{"formula": "In2Al3NP4", "sg": "R3m", "case": "at 6 GPa", "xc": "r²SCAN", "volume per atom [Å³ per atom]": 19.1}
{"formula": "InAl4N5", "sg": "R3m", "xc": "GGA-PBE", "hole eff. mass (directional harmonic avg.) [m₀]": 0.714}
{"formula": "In3AlO6", "sg": "R3", "case": "+3% shear strain between [11-20] and [0001]", "xc": "GGA-PBE", "calculated smallest direct gap [eV]": 1.652}
{"formula": "NbN", "sg": "I41md", "case": "+2% biaxial strain in the (100) plane", "xc": "WC", "calculated smallest direct gap [eV]": 0.538}
{"formula": "AuCu3-type ScIn3", "sg": "Pm-3m", "xc": "vdW-DF-cx", "average DOS within approximately ±0.2 eV of the Fermi level [states/eV per atom]": 0.476, "mean magnitude of the group velocity on the Fermi surface [10⁵ m/s]": 6.513, "Voigt–Reuss–Hill shear modulus [GPa]": 26.08, "polycrystalline Young's modulus (Hill) [GPa]": 68.68, "stiffness matrix element C11 [GPa]": 97.08, "stiffness matrix element C12 [GPa]": 45.02}
{"formula": "sinoite (Si2N2O)", "case": "+1% uniaxial strain along [001]", "xc": "GW (G₀W₀@PBE)", "calculated smallest direct gap [eV]": 7.003}
{"formula": "GeSi3O8", "sg": "P2/m", "case": "+2% biaxial strain in the (001) plane", "xc": "GGA-PBEsol", "hole eff. mass (directional harmonic avg.) [m₀]": 1.276, "energy relative to the unstrained structure [meV/atom]": 10.25, "direction-averaged in-plane stress σip (positive for tension) [GPa]": 10.24}
{"formula": "Cd2SeTe", "sg": "R3m", "xc": "PBE+D3", "calculated smallest direct gap [eV]": 0.190}
{"formula": "In2PAs", "sg": "P-4m2", "xc": "optB88-vdW", "total-energy difference E − E(ordered R3m) [meV/atom]": -1.258}
{"formula": "NaZn2In2", "sg": "I4/mmm", "case": "on the lattice of NaZn2Al2", "xc": "optB88-vdW", "average DOS within approximately ±0.2 eV of the Fermi level [states/eV per atom]": 0.343}
{"formula": "MgCr2S4", "sg": "Fd-3m", "case": "on the lattice of CdCr2S4", "xc": "MACE-MPA-0 (machine-learned potential)", "remark": "without LO-TO splitting", "highest Γ-point phonon frequency [cm^-1]": 336}
{"formula": "B27 FeB", "case": "-1.2% biaxial strain in the (001) plane", "xc": "GGA-PBE", "volume per atom [Å³ per atom]": 7.8, "measured": "unstrained FeB (Pnma): volume = 8.23 Å³/atom (300 K, diffraction)"}
{"formula": "MnPd", "sg": "C2/m", "xc": "GGA-PBE", "remark": "not the ground state", "net magnetic moment μ [Bohr magnetons per atom]": 2.16}
{"formula": "In2SeS", "sg": "R3m", "xc": "optB88-vdW", "remark": "without LO-TO splitting", "highest Γ-point phonon frequency [cm^-1]": 259}
{"formula": "LaMnPO", "sg": "P4/nmm", "case": "at 4 GPa", "xc": "optB88-vdW+U", "maximum local spin moment [μB]": 4.116, "measured": "LaMnPO (ZrCuSiAs type tetragonal, P4/nmm) at ambient pressure: ordered moment = 3.28 μB (powder, for Mn, neutron diffraction)"}
{"formula": "Mg2SiO4", "sg": "Pbam", "xc": "SevenNet-l3i5 (machine-learned potential)", "formation enthalpy [eV per atom]": -2.64, "measured": "Mg2SiO4 (forsterite, Pnma): formation enthalpy = -2174.4 kJ/mol (298 K, assessed for consistency with phase equilibria)"}
{"formula": "GaP", "sg": "R-3m", "case": "at 4 GPa", "xc": "GGA-PBE", "hole eff. mass (directional harmonic avg.) [m₀]": 0.245, "measured": "GaP (sphalerite, F-43m) at ambient pressure: hole mass = 0.67 m_e"}
{"formula": "PdSe", "sg": "P4_2/m", "case": "+1.5% biaxial strain in the (001) plane", "xc": "PET-OMAD-S (machine-learned potential)", "volume per atom [Å³ per atom]": 19.7, "measured": "unstrained PdSe (P42/mbc): volume = 19.50 Å³/atom (153 K, diffraction)"}
{"formula": "Bi4Se3Te3", "case": "two-dimensional structure", "xc": "GGA-PBE", "remark": "doubtful", "hole eff. mass (directional harmonic avg.) [m₀]": 0.646}
{"formula": "hcp Ru", "case": "at 16 GPa", "xc": "GFN1-xTB (tight binding)", "volume per atom [Å³ per atom]": 13.2, "measured": "Ru (P63/mmc) at ambient pressure: volume = 13.55 Å³/atom (diffraction)"}
{"formula": "Ta8CN7", "sg": "Pm", "case": "-1.5% uniaxial strain along [100]", "xc": "GGA-PBEsol", "average DOS within approximately ±0.4 eV of the Fermi level [states/eV per atom]": 0.289, "energy relative to the unstrained structure [meV/atom]": 2.290, "uniaxial stress σ (positive in tension) [GPa]": -3.723}
{"formula": "cubic double perovskite Ba2NaOsO6", "xc": "GGA-PBEsol", "remark": "doubtful", "formation enthalpy [eV per atom]": -2.08}
{"formula": "Cd2BeS3", "sg": "P3m1", "xc": "PBE0@PBE", "calculated band gap Eg [eV]": 3.30}
{"formula": "AgCuAl2S4", "sg": "I-4", "xc": "GGA-PBEsol", "volume per atom [Å³ per atom]": 19.3}
{"formula": "Rb3TiF7", "sg": "P4/mbm", "case": "-1.5% uniaxial strain along [100]", "xc": "GGA-PBE", "remark": "doubtful: the differences between the cells may be largely numerical noise or rounding", "hole eff. mass (directional harmonic avg.) [m₀]": 5.001}
{"formula": "SrCaTi2O6", "sg": "I-42m", "xc": "DFT-LDA", "wavenumber of the lowest-lying optical phonon at the Brillouin zone centre (negative if imaginary) [cm^-1]": -77.36, "relative permittivity εr (electronic contribution, averaged over directions)": 6.377, "long-wavelength index of refraction (isotropic average)": 2.525, "extraordinary minus ordinary refractive index": 0.012}
{"formula": "Cs2CuBiF6", "sg": "Fm-3m", "xc": "DFT-LDA", "volume per atom [Å³ per atom]": 17.0}
{"formula": "CoNiAl2", "sg": "P4/mmm", "case": "+1.2% biaxial strain in the (100) plane", "xc": "EAM (force field)", "volume per atom [Å³ per atom]": 11.7}
{"formula": "InAl2BN4", "sg": "Pm", "xc": "GGA-PBE", "mass per unit volume [g/cm³]": 4.597, "average distance from each atom to its closest neighbor [Å]": 1.773, "unit-cell edge length a [Å]": 5.073, "unit-cell edge length b [Å]": 3.108, "unit cell dimension c [Å]": 5.397, "β angle of the conventional unit cell [°]": 90.37}
{"formula": "ZrNbCN", "sg": "P4/mmm", "case": "+1% biaxial strain in the (001) plane", "xc": "GGA-PBE", "volume per atom [Å³ per atom]": 12.0}
{"formula": "GaBNSb", "sg": "R3m", "case": "at 6 GPa", "xc": "GGA-PBE", "volume per atom [Å³ per atom]": 14.9}
{"formula": "GaSc3AlN5", "sg": "R3m", "xc": "GGA-PBE", "hole eff. mass (directional harmonic avg.) [m₀]": 0.642}